{"compound": "trigonal Hf2SSe3", "space_group": "P3m1, no. 156", "system": "+2% (0001) biaxial strain", "method": "rev-vdW-DF2", "mean atomic volume [Å³ per atom]": 25}
{"compound": "4H-ZnS", "system": "+0.8% (0001) biaxial strain", "method": "PET-OMat-S+D3(BJ) (machine-learned potential)", "mean atomic volume [Å³ per atom]": 20, "experimental value": "unstrained ZnS (4-layer polytype, P63mc): volume = 19.81 Å³/atom (diffraction)"}
{"compound": "tetragonal Sc3Y2N5", "space_group": "I4/mmm, no. 139", "method": "WC", "computed energy band gap [eV]": 0.0}
{"compound": "orthorhombic ZrGeSi2O8", "space_group": "Cmm2, no. 35", "method": "DFT-HSE06", "computed energy band gap [eV]": 4.3}
{"compound": "monoclinic SnGeTe2", "space_group": "C2/m, no. 12", "system": "-1.5% (100) biaxial strain", "method": "DFT-r2SCAN", "mean atomic volume [Å³ per atom]": 29}
{"compound": "rutile TiO2", "space_group": "P42/mnm, no. 136", "system": "[001] axis strained uniaxially by +1%", "method": "GFN1-xTB (tight binding)", "strain energy [meV per atom]": 0.721, "applied uniaxial stress (σ > 0 for tension) [GPa]": 2.438}
{"compound": "monoclinic Sc5Al3N8", "space_group": "P2/m, no. 10", "system": "Pm site ordering, fraction of unlike pairs = 54%", "method": "TPSS", "computed energy band gap [eV]": 0.5}
{"compound": "LiInB2C2", "space_group": "Imm2", "system": "on the lattice of LiAgB2C2", "method": "DFT-PBEsol", "electronic density of states near the Fermi level (within about 0.4 eV) [states/eV per atom]": 0.182}
{"compound": "orthorhombic NbMoV2S8", "space_group": "Pmmm, no. 47", "method": "WC", "remark": "doubtful", "highest spin moment of any atom [Bohr magnetons]": 0.295}
{"compound": "kalsilite (KAlSiO4)", "space_group": "P63", "system": "-1% biaxial strain in the (11-20) plane", "method": "DFT-PBEsol", "strain component in the direction normal to (11-20) [%]": 0.584}
{"compound": "hexagonal YFe5", "space_group": "P6/mmm, no. 191", "system": "-1% (0001) biaxial strain", "method": "PW91", "magnetization M [μB/atom]": 1.4}
{"compound": "PbZrO3", "space_group": "P4mm", "system": "-0.75% biaxial strain in the (001) plane", "method": "DFT-PBEsol", "strain energy [meV per atom]": 1.132, "mean biaxial stress (tension positive) [GPa]": -1.568}
{"compound": "tetragonal Ca3MgO4", "space_group": "P4/mmm, no. 123", "method": "SevenNet-0 (machine-learned potential)", "Hill shear modulus [GPa]": 69.97, "Hill Young's modulus E_H [GPa]": 172.7, "elastic stiffness c11 [GPa]": 200.1, "elastic stiffness c12 [GPa]": 58.48, "elastic stiffness c13 [GPa]": 63.24, "elastic stiffness c33 [GPa]": 202.8}
{"compound": "GeSi5C5Sn", "space_group": "R3", "method": "DFT-PBE", "computed energy band gap [eV]": 1.6}
{"compound": "trigonal CdHgZnS3", "space_group": "P3m1, no. 156", "system": "+1% (0001) biaxial strain", "method": "DFT-PBE", "lattice constant a [angstrom]": 4.129, "unit-cell parameter c [angstrom]": 10.02, "density ρ [g cm⁻³]": 5.328, "mean nearest-neighbour (NN) spacing [angstrom]": 2.474, "distance from zinc to the closest atom in its first coordination shell [angstrom]": 2.347, "first-shell Zn bond distance (max.) [angstrom]": 2.474}
{"compound": "zincblende InN", "system": "-3% (001) biaxial strain", "method": "DFT (LDA)", "remark": "without LO-TO splitting", "highest Γ-point phonon frequency [cm^-1]": 505, "experimental value": "InN (F-43m): highest zone-centre phonon = 457 cm⁻¹ (film, Raman scattering)"}